Calculations on In2AlMgSr2 [Cm, #8] with MS-PBEl yield a volume of 29.5 Å³/atom.
Experimentally, Y2C (R-3m) has a volume of 22.71 Å³/atom (diffraction). Calculations on anti-CdCl2-type Y2C with mBEEF yield a volume of 23.2 Å³/atom.
Calculations on GaZnMg4 [I422, #97] with AM05 yield a volume of 19.8 Å³/atom.
With AM05, we obtain for AgRbC2 [P4/mmm, #123] a volume of 27.2 Å³/atom.
Experimentally, Cu2BaGeS4 (P31) at ambient pressure has a volume of 21.65 Å³/atom (diffraction). With PET-OMat-S (machine-learned potential), we obtain for Cu2BaGeS4 [P3_121, #152] (at 2 GPa) a volume of 21.4 Å³/atom.
Calculations on Al3NiTa2 [P6_3/mmc, #194] (at 10 GPa) with DFT-HSE06 yield a volume of 13.9 Å³/atom.
Calculations on HfZrSnC [P63mc] with DFT-HSE06 yield a volume of 17.6 Å³/atom.
Calculations on In3ZnAsTe4 [P1, #1] with r²SCAN+D3(BJ) yield a volume of 32.2 Å³/atom.
With DFT-r2SCAN, we obtain for MgBaGeSe4 [P4/nbm, #125] a volume of 31.2 Å³/atom.
With AM05, we obtain for ZnPtMo [P4mm, #99] a volume of 14.5 Å³/atom.
Calculations on NbRu3B [Pm-3m] with MS2 yield a volume of 13.2 Å³/atom.
Calculations on Al2Fe7 [P-3m1, #164] (at 3 GPa) with r²SCAN+rVV10 yield a volume of 11.7 Å³/atom.